Formula & Space group & System & Method & Remark & Result & experiment \\
\hline
Li3Al2GaS6 & C2, no. 5 & - & PBE+D3(BJ) & - & static permittivity 8.1 & - \\
LaSe & - & (001)-oriented slab, about 9 Å thick, with Lu for the outermost La & BLYP & - & work function 2.84 eV & - \\
Co9S8 & I4/mmm, no. 139 & - & r²SCAN+rVV10 & - & density of states within about 0.4 eV of the Fermi level 0.433 states/eV per atom & - \\
(010)-oriented In2AlP2Sb surface & Imm2, no. 44 & 8.5 Å film & PW91 & - & electron affinity 4.13 eV & - \\
GeBi2Te4 & R-3m & sheet, 2 layers & rev-vdW-DF2 & - & ionization potential 5.04 eV & - \\
AlBP2 & P3m1, no. 156 & Ge-for-B substitution (Ge_B) (site 3 of 3), 1 in 9 & DFT-PBEsol & doubtful & net spin moment of the cell 0.119 μB; largest spin moment on one atom 0.017 μB & - \\
K2SBr3I3 & R3m, no. 160 & - & DFT (LDA) & - & volume 32.0 Å³ per atom & - \\
rutile TiO2 & P42/mnm & (110) surface, 9.7 Å film & DFT-r2SCAN & - & electron affinity 5.95 eV & TiO2 (rutile, P42/mnm): electron affinity = 4 eV \\
FeB4 & Pnnm & (001) surface, 7.5 Å film & DFT-r2SCAN & doubtful & density of states within about 0.2 eV of the Fermi level 0.423 states/eV per atom & - \\
HfTiC2 & R-3m & Ta substituting for Ti, 1 in 7 & LAK & doubtful: it includes the strain energy of another functional's geometry & substitution energy -0.27 eV & - \\
Zn3STe2 & Cm & (010) surface, 12.6 Å film & PET-MAD-S 1.6 (machine-learned potential) & - & surface energy 0.34 J/m² & - \\
TaZrS4 & P2/m, no. 10 & - & vdW-DF-cx & - & volume 20.3 Å³ per atom & - \\
TaVO5 & P21/m & (010) surface, 3.7 Å film & PET-MAD-S 1.6 (machine-learned potential) & - & surface energy 0.56 J/m² & - \\
WO2Cl2 & Pmc21 & sheet, 2 layers & HSE06@PBE & - & computed smallest direct gap 3.333 eV & bulk WO2Cl2 (Cc): band gap = 2.8 eV (UV-vis diffuse reflectance) \\
As2Se3 & C2/m, no. 12 & nanosheet, 2 layers & PBE+D3 & doubtful & hole mass (harmonic mean over directions) 0.281 m_e & - \\
GeSiCSn & P3m1, no. 156 & neutral Sn self-interstitial (Sn_i), 36-atom cell & DFT-PBE & - & density of states within about 0.4 eV of the Fermi level 0.159 states/eV per atom & - \\